When the titanium platinum palladium silicide TiPtPd₂Si₄ [Pm] is calculated with DFT (LDA), the electronic density of states near the Fermi level (within about 0.4 eV) is 0.362 states/eV per atom.

We ran DFT-PBE on Sb at the Se position (Sb_Se) (site 1 of 4) in a sheet of hafnium titanium selenide Hf₃TiSe₈ (1 out of 24) and found that its workfunction is 5.39 eV.

We ran GLLB-SC on a (112̄0)-oriented surface of GaAl₂P₂As [P3m1] (7.9 Å slab) and found that its calculated minimum direct band gap is 2.654 eV.

When Pb₁₀S₈TeSe [P1̄] is calculated with DFT-PBE (remark: doubtful), the hole effective mass (harmonic mean over directions) is 0.152 m0.

We ran DFT-r2SCAN on a (112̄0)-oriented surface of hcp Zr (9.7 Å slab) and found that its electronic density of states near the Fermi level (within about 0.2 eV) is 0.810 states/eV per atom.

We ran DFT (LDA) on a (001)-oriented surface of GeSiO₄ [P2₁] (21.1 Å slab) (remark: doubtful: it includes the strain energy of another functional's geometry) and found that its specific surface energy is 1.76 J/m².

When ZrMnAuIn [P4mm] is calculated with MACE-MPA-0 (machine-learned potential), the atomic volume is 18.7 Å³/atom.

We ran PET-OMat-S (machine-learned potential) on NbTiSiGe [Cm] and found that its modulus of rigidity (Hill average) is 55.86 GPa, its Young's modulus E in the Hill approximation is 146.3 GPa, its Hill-averaged Poisson ratio is 0.309, its vL (polycrystal) is 5.717 km/s, its transverse wave speed cT in a polycrystalline solid is 3.004 km/s and its elastic Debye temperature θD is 395.3 K.

When In₂Pt₁₀AsP [Pmmm] is calculated with PET-OMat-S (machine-learned potential), the atomic volume is 16.5 Å³/atom.

We ran DFT-r2SCAN on RuCo4 [C2/m] (remark: doubtful: it includes the strain energy of another functional's geometry) and found that its formation energy from the elements is 0.12 eV per atom.

When Al₂CTe [R3m] is calculated with DFT-PBE (remark: doubtful: the gap is so narrow that the bands may be crossed or inverted), the calculated minimum direct band gap is 0.416 eV.

When the (100) surface of TaNbO5 [Pmn21] (7.7 Å film) is calculated with DFT-PBE, the valence band maximum below the vacuum level is 6.33 eV.

When hcp Fe [P63/mmc] is calculated with EAM (force field), the atomic volume is 11.7 Å³/atom. In the lab, Fe (Im-3m) shows a volume of 11.84 Å³/atom (diffraction).

When a two-dimensional structure of vanadium chloride VCl₃ [R3̄] (1 layer thick) is calculated with DFT (LDA), the workfunction is 5.90 eV.

When the neutral F self-interstitial (Fᵢ) in LiAsF₆ [R3̄] (32-atom supercell, elemental reference states) is calculated with SevenNet-l3i5 (machine-learned potential), the formation enthalpy is 1.34 eV.

When a (101̄0)-oriented surface of wurtzite InN (15.5 Å slab) is calculated with DFT-HSE06, the E_vac − E_CBM is 4.95 eV. Experiment gives InN (P63mc) an electron affinity of 5.8 eV (approximate).